K3Sr5Nb4V4O24 [C2]; r²SCAN; largest site-resolved magnetic moment: 0.90 μ_B; saturation magnetisation μ_0M_s: 0.12 T; spin polarization ratio at the Fermi energy (absolute value): 100 %; energy of the lowest non-ferromagnetic order relative to the ferromagnetic state: 6 meV per magnetic atom
La₂Sr₃As₄ [No. 166]; r²SCAN; volume per atom: 32.2 Å^3/atom
PdNiO₃ [No. 65], double counting: fixed, bands: r2scan, kelvin: 600; r²SCAN+DMFT at 600 K with a fixed double counting, paramagnetic; band gap of the paramagnetic state from DMFT: 0.0 eV; maximum persistent local magnetic moment along one axis in the paramagnetic state (DMFT): 0.59 μ_B; maximum DMFT instantaneous local moment √⟨m_z²⟩: 1.27 μ_B
FeBiCaO₄ [No. 61]; r²SCAN+U; largest site-resolved magnetic moment: 3.71 μ_B; saturation magnetisation μ_0M_s: 0.00 T; energy of the lowest non-ferromagnetic order relative to the ferromagnetic state: -123 meV per magnetic atom
Ga₂O₃ [No. 24]; r²SCAN+U; formation energy from the elements: -2.14 eV/atom; vs measured: Ga2O3 (C2/m): formation enthalpy -1079.5 kJ/mol
CoNiO₃ [No. 146]; r²SCAN+U; calculated E_gap: 0.20 eV
Au₃Ba₄Ra₂Sb₃ [No. 164]; r²SCAN+rVV10; bulk modulus: 36 GPa
Mo₂Ba₃As₄ [No. 216]; r²SCAN; net magnetic moment μ: 0.00 μB/atom
TaGaCo₂S₆ [No. 194]; r²SCAN+rVV10 (remark: the magnetic order is undecided); largest site-resolved magnetic moment: 2.05 μ_B; saturation magnetisation μ_0M_s: 0.02 T; spin polarization ratio at the Fermi energy (absolute value): 13 %; energy of the lowest non-ferromagnetic order relative to the ferromagnetic state: -2 meV per magnetic atom
SnCaSr [No. 62]; r²SCAN; bulk modulus: 32 GPa
ZnGaAlSe4 [I-4], (100) surface; r²SCAN+rVV10; E_surf: 0.65 J/m^2
FeMnSe₂I [No. 14]; r²SCAN+rVV10; formation energy from the elements: -0.55 eV/atom
Mg₃Sb₂ [No. 164]; r²SCANh; formation energy from the elements: -0.53 eV/atom; vs measured: formation enthalpy -240 kJ/mol (298 K, thermochemical tables)
MgSc₅Si [No. 11]; r²SCAN; formation energy from the elements: -0.23 eV/atom
CuBe3O4 [I-42m]; r²SCAN+U; net magnetic moment μ: 0.00 μB/atom
MgMnNi2 [Fm-3m]; r²SCAN; D_calc: 6.36 g cm⁻³; energy relative to the most stable decomposition products: 17 meV atom⁻¹; crystal binding energy relative to isolated atoms: 3.77 eV/atom; N(EF): 0.20 per eV per atom